{"compound": "Cu2HgSiTe2S2", "space_group": "Fmm2, #42", "method": "vdW-DF2", "remark": "doubtful: the gap is so narrow that the bands may be crossed or inverted", "calculated bandgap [eV]": 0.03}
{"compound": "TiCo6Si6(10-11) surface", "space_group": "P6/mmm, #191", "system": "10.9 Å slab", "method": "DFT (r2SCAN)", "remark": "doubtful", "specific surface energy [J/m²]": 2.21}
{"compound": "Hf3AuGa3", "space_group": "C2/m", "method": "PET-OMat-S (machine-learned potential)", "bulk modulus K [GPa]": 126}
{"compound": "Sc6ZnAl5", "space_group": "Cmmm", "method": "GAM", "density of states within about 0.4 eV of the Fermi energy [states/eV per atom]": 0.503}
{"compound": "TaNiAl2", "system": "(110) slab, thickness: approx. 8 Å, indexing: ordered cell, substitution: Ge for outermost Al", "method": "DFT-PBEsol", "average distance from each atom to its closest neighbor [Å]": 2.541, "z_max − z_min of the atomic positions [Å]": 6.226, "distance from a substituent to the closest unsubstituted atom of the slab [Å]": 2.519}
{"compound": "Sc4FeGa", "space_group": "C2/c", "method": "DFT (LDA)", "density of states within about 0.4 eV of the Fermi energy [states/eV per atom]": 1.001}
{"compound": "CuPS3", "space_group": "P42/mnm", "method": "HSE03", "calculated widest DOS gap near the Fermi level EF [eV]": 2.126, "calculated energy of the lowest unoccupied state relative to the highest occupied state [eV]": 2.126, "expt.": "band gap = 2.2 eV (298 K, UV-vis diffuse reflectance)"}
{"compound": "Ba2IrZnO6", "space_group": "Fm-3m", "method": "DFT-PBEsol", "remark": "not the ground state; doubtful: the moment doesn't fit the electron count, so bands are partly filled on this k-mesh", "density of states within about 0.4 eV of the Fermi energy [states/eV per atom]": 0.392, "DOS spin polarization near EF [%]": 21.91, "highest spin magnetic moment among all atomic sites [μ_B]": 1.095}
{"compound": "YLuS2Te", "space_group": "C2, #5", "method": "DFT (r2SCAN)", "density ρ [g/cm^3]": 5.170, "average distance from each atom to its closest neighbor [Å]": 2.753, "mean Lu–neighbor distance (6 nearest neighbors) [Å]": 2.795, "mean Y–neighbor distance (6 nearest neighbors) [Å]": 2.831}
{"compound": "Sr4Ca4SiGe3", "space_group": "I4mm, #107", "method": "optPBE-vdW", "me* [m0]": 0.36}
{"compound": "TaTeSe3", "space_group": "Ama2, #40", "method": "hybrid DFT (HSE06)", "calculated bandgap [eV]": 0.00}
{"compound": "Y2PdGa", "space_group": "Fm-3m", "system": "(110) surface, 12.4 Å film", "method": "r2SCAN+D3(BJ)-ATM", "specific surface energy [J/m²]": 1.22}